Calculated properties

We ran DFT-PBE on Cd2As3I [C2/c, monoclinic] and found that its V/N is 28.1 Å³/atom. Experiment gives it a volume of 26.35 Å³/atom (diffraction).
We ran PET-OMat-S (machine-learned potential) on MnCo2 [P-3m1] (-1% uniaxial strain along [1-100]) and found that its V/N is 10.2 Å³/atom.
We ran RPBE+D3 on GaAlNP [Pmc21] (+0.75% biaxial strain in the (001) plane) and found that its V/N is 15.7 Å³/atom.
We ran rVV10 on GeBi4Te7 [P-3m1, trigonal] and found that its V/N is 34.8 Å³/atom.
We ran DFT-PBE on MnGe3S2Se2 [Imm2, orthorhombic] and found that its V/N is 20.8 Å³/atom.
When anti-CdCl2-type Cs2O (+2.4% (0001) biaxial strain) is calculated with DFT-PBEsol (remark: doubtful: two programs disagree under PBEsol), the V/N is 34.8 Å³/atom. Experiment gives unstrained Cs2O (R-3m) a volume of 33.10 Å³/atom (diffraction).
We ran DFT-PBEsol on zirconium sulfide (ZrS2) [Fm-3m, cubic] and found that its V/N is 19.8 Å³/atom.
We ran DFT-PBEsol on intermetallic TiTaMo2 [P4/mmm, tetragonal] and found that its V/N is 15.8 Å³/atom.